κ-Co3AlC (space group Pm-3m), Si substituting for Al, 12.5% Si by r2SCAN meta-GGA → lattice parameter along the a axis 3.682 Å, doped-site bond distance d_avg, averaged over the 12 nearest neighbours 2.549 Å, relative change in volume per atom -0.273 %
monoclinic BaCO3 (space group P21/m), neutral Cu interstitial, 40-atom cell, from the pure elements by r2SCAN meta-GGA → formation energy 4.33 eV
InHg₂Se (space group No. 12), (110) face, 7.8 Å thick layer by HSE06 hybrid DFT → E_vac − E_CBM 3.80 eV
Cu₂SbTe₃ (space group No. 9) by DFT (PBEsol) → volume per atom 27.4 Å^3/atom
TiZr₃N (space group No. 166), O dopant on a N site, substituted fraction x = 1/7 by r2SCAN meta-GGA → average DOS within approximately ±0.4 eV of the Fermi level 0.875 states/eV per atom
KH4MnO2Cl3 (space group P-1) by PBEsol+DMFT → maximum long-time d-shell magnetic moment in the paramagnetic phase 4.860 Bohr magnetons, max. d-shell μ_inst 4.873 Bohr magnetons
Ga₁₂Mn (space group No. 204), (001) face, 7.5 Å thick layer by r2SCAN meta-GGA (remark: doubtful) → average DOS within approximately ±0.2 eV of the Fermi level 0.408 states/eV per atom
WNb₅ (space group No. 65), neutral Nb vacancy (next to 4 Nb and 4 W), 24-atom cell, W-rich growth conditions by PET-OMat-S (machine-learned potential) → formation energy 3.62 eV
ordered In₀.₇₅Ga₀.₂₅P₀.₂₅Sb₀.₇₅ (space group No. 160) by r2SCAN meta-GGA → lattice parameter along the a axis 4.447 Å, c 43.70 Å
YLi₂O₆I (space group No. 148) by SG4 (remark: doubtful) → hole conductivity effective mass (directional harmonic mean) 2.718 m0
Ni₂Pt₃Co (space group No. 12), (100) face, 19.4 Å thick layer by rev-vdW-DF2 → work function φ 5.51 eV
AlNi₂Hf₂Sb (space group No. 43), Zr dopant on a Hf site, substituted fraction x = 1/8 by HSE06 hybrid DFT (remark: doubtful: it includes the strain energy of another functional's geometry) → substitution energy E_sub -0.18 eV
Pt₃Fe₃V₂ (space group No. 21) by SCAN+rVV10 (remark: doubtful: it includes the strain energy of another functional's geometry) → formation enthalpy -0.57 eV/atom
B5N4P (space group Imm2), neutral B vacancy (next to 3 N), 70-atom cell, from the pure elements by r²SCAN+rVV10 (remark: doubtful: the cell isn't fully relaxed) → formation energy 3.46 eV
Nb₃Ti₅CN₇ (space group No. 8), W dopant on a Ti site (site 3 of 4), substituted fraction x = 1/10 by r2SCAN meta-GGA → substitution energy E_sub 3.57 eV
CeRh3B2 (space group P6/mmm) by OFR2 → average DOS within approximately ±0.4 eV of the Fermi level 0.682 states/eV per atom, spin polarization around the Fermi energy 37.45 %, highest spin magnetic moment among all atomic sites 0.744 Bohr magnetons [experiment: ordered moment = 0.56 μB (for Ce, polarized neutron diffraction)]
Ba5V5O14 (space group P-3m1) by DFT (PBEsol) (remark: doubtful) → formation enthalpy -2.76 eV/atom
ZnSiSb₂ (space group No. 122), (110) face, 10.7 Å thick layer by DFT-LDA → E_vac − E_CBM 4.65 eV
ordered MgSe₀.₅Te₀.₅ (space group No. 122), (110) face, 8.8 Å thick layer by HSE06 hybrid DFT → theoretical E_gap 3.39 eV
BaZn2GeSi (space group I4mm), neutral Zn-on-Si antisite, 25-atom cell, from the pure elements by TM (remark: doubtful: it includes the strain energy of another functional's geometry) → formation energy 0.41 eV
PdAg5Sn2 (space group P3m1), (11-20) surface, 6.1 Å film by DFT-LDA → average DOS within approximately ±0.2 eV of the Fermi level 0.317 states/eV per atom
AgCu₅Ti₄ (space group No. 65) by DFT (PBEsol) → average DOS within approximately ±0.4 eV of the Fermi level 0.889 states/eV per atom, spin polarization around the Fermi energy 1.16 %, highest spin magnetic moment among all atomic sites 0.310 Bohr magnetons
Pd₅Ti₃ (space group No. 123), In dopant on a Ti site (next to 9 Pd and 5 Ti), x_In = 16.7% by r2SCAN meta-GGA → lattice parameter along the a axis 3.275 Å, c 11.60 Å, doped-site bond distance d_avg, averaged over the 14 nearest neighbours 2.943 Å, relative change in volume per atom 1.281 %
Ga₂ZnRuSc₄ (space group No. 166), (101̄0) face, 4.0 Å thick layer by PBEsol+DMFT → maximum long-time d-shell magnetic moment in the paramagnetic phase 0.085 Bohr magnetons, max. d-shell μ_inst 1.487 Bohr magnetons, quasiparticle mass renormalization 1.015
BiIn₉Mg₂ (space group No. 123) by mBEEF → average DOS within approximately ±0.4 eV of the Fermi level 0.423 states/eV per atom
Li2EuGeS4 (space group I-42m), Cd substituting for Li, 1 in 8 by HSE06 hybrid DFT (remark: doubtful) → total spin magnetic moment of the cell 27.25 Bohr magnetons, highest spin magnetic moment among all atomic sites 6.711 Bohr magnetons
Cu₃TiO₄ (space group No. 8), (010) face, 5.9 Å thick layer by HISS → theoretical E_gap 0.15 eV [experiment: bulk Cu3TiO4 (phase not stated): optical gap = 2.15 eV (powder, Tauc plot with exponent 1/2, UV-Vis DRS Tauc plot)]
Co2Ni (space group I4/mmm), (100) surface, 4.9 Å film by DFT (PBEsol) → net magnetization 1.39 Bohr magnetons per atom
wolframite-type magnesium molybdate (space group No. 13) by DD-RSH-CAM → theoretical maximum bandgap in the neighbourhood of the Fermi energy 4.927 eV, theoretical energy separation between the highest filled and lowest empty states 4.927 eV [experiment: MgMoO4 (C2/m): optical gap = 4.97 eV (the energy at which the edge's Urbach tails converge, from 100 to 500 K, by optical absorption, on a single crystal)]
SrV3O7 (space group Pmmn), Cl substituting for O (2-fold site), 7.14% Cl by r²SCAN0 → theoretical maximum bandgap in the neighbourhood of the Fermi energy 4.420 eV, theoretical energy separation between the highest filled and lowest empty states 4.420 eV, total spin magnetic moment of the cell 7 Bohr magnetons, highest spin magnetic moment among all atomic sites 1.602 Bohr magnetons
ZrIr6Al5 (space group Cmmm), (010) surface, 12.5 Å film by r2SCAN meta-GGA → work function φ 5.07 eV
InAgSTe (space group No. 9), (010) face, 13.0 Å thick layer by DFT (PBEsol) → surface formation energy 0.34 J m-2